Calculated properties

- monazite-type BiPO4 (space group P21/c): DFT (PBEsol) heat of formation -1.97 eV atom⁻¹ [measured: formation enthalpy = -1173 kJ/mol, or -2.026 eV/atom (monoclinic)]
- InAgPt2 (space group #123): MACE-MPA-0 (machine-learned potential) wavenumber of the lowest-lying optical phonon at the Brillouin zone centre (negative if imaginary) 79.59 cm-1
- Y2ScAlO6 (space group P4/mmm): DFT (PBEsol) heat of formation -3.23 eV atom⁻¹
- CuRu (space group #12): DFT (PBEsol) heat of formation 0.24 eV atom⁻¹
- Al4AsSb3 (space group Cm), -1.5% biaxial strain in the (010) plane: PBE0 calculated smallest direct gap 2.034 eV
- VMn (space group Pm-3m): DFT-LDA crystal density 7.894 g/cm^3, average nearest-neighbour interatomic distance 2.437 angstrom, a-axis lattice constant 2.813 angstrom, average of the 8 shortest interatomic distances from the Mn site 2.437 angstrom [measured: a = 2.904 Å (powder, X-ray Debye-Scherrer)]
- cubic PTO (space group #221), 7.5 GPa: PBE+SOC calculated smallest direct gap 1.529 eV
- PbSi3C2Ge2 (space group R3m): GFN1-xTB (tight binding) volume per atom 17.4 Å^3/atom